Na10CaSn12 (I-43m): calculated and measured properties

Volume: calculated: r2SCAN+rVV10 30.1 Å³/atom; r2SCAN 30.63 Å³/atom | experiment: 30.42 Å³/atom (293 K, diffraction)